Computed values

MACE-MPA-0 (machine-learned potential) gives ZnAu2AgBa [I-4m2] a cell volume per atom of 24.5 Å³ per atom.
HSEsol gives CdLiNaO2 [C2/m] a lowest zone-center optical phonon frequency (negative if imaginary) of 52.20 cm^-1.
DFT-PBEsol gives HfMg2O4 [C2/m] a polycrystalline shear modulus in the Voigt-Reuss-Hill approximation of 61.73 GPa, a polycrystalline Young's modulus (Hill) of 161.6 GPa, an isotropic Poisson ratio (VRH) of 0.309, a polycrystalline P-wave velocity of 6.397 km/s and a transverse wave speed c_T in a polycrystalline solid of 3.364 km/s.
DFT (r2SCAN) gives ordered VGe0.25Sn0.75 [Amm2] an enthalpy of formation of 0.45 eV/atom.
GFN1-xTB (tight binding) gives Al3P2As [P3m1] (-0.75% uniaxial strain parallel to [1-100]) an E_strained − E_unstrained of 0.356 meV atom⁻¹ and a uniaxial normal stress (compression negative) of -0.711 GPa.
PET-OMat-S (machine-learned potential) gives V5Ni [P2/m] a bulk modulus B of 182 GPa.
DFT-PBEsol predicts that MoTiN2 [Pmmn] has an enthalpy of formation of -1.23 eV/atom.
DFT (r2SCAN) gives AlAgSe2 [P42/m] a mass density of 4.062 g cm⁻³, an average nearest-neighbor distance of 2.436 Å, a lattice parameter a of 6.256 Å, a cell length c of 6.116 Å and a shortest interatomic distance involving Ag of 2.503 Å. Experiment gives AlAgSe2 (chalcopyrite, I-42d) a density of 5.07 g/cm³ (X-ray).
DFT-PBEsol gives CuY2Mg [Cmmm] a density of states within about 0.4 eV of the Fermi energy of 0.950 states/eV per atom.
r2SCAN+D3(BJ) gives Cs3BS3 [P63/m] a cell volume per atom of 50.6 Å³ per atom. In experiments on Cs3BS3 (P21/c), the volume is 33.02 Å³/atom (diffraction).
EAM (force field) predicts that NiMo3 [Cmmm] (remark: doubtful: it relaxed to a cell whose proportions differ from the given one's by over 8%) has a bulk modulus B of 198 GPa.
TM gives Ti2HfSiC4 [P3m1] (-0.8% equibiaxial strain in (0001)) a calculated energy gap of 0.60 eV.
rVV10 predicts that NiPtTe4 [C2/m] has an enthalpy of formation of -0.25 eV/atom.
hybrid DFT (HSE06) predicts that Al2InFe [I4/mmm] (remark: doubtful; without LO-TO splitting) has a highest-frequency Γ mode without LO–TO splitting of 266 cm^-1.
SCAN gives trigonal ZrLi2F6 a calculated energy gap of 7.43 eV.
optB88-vdW gives IrHf3Zr2 [R-3m] (constrained to the Zr2Ti3Ir lattice) a calculated energy gap of 0.00 eV.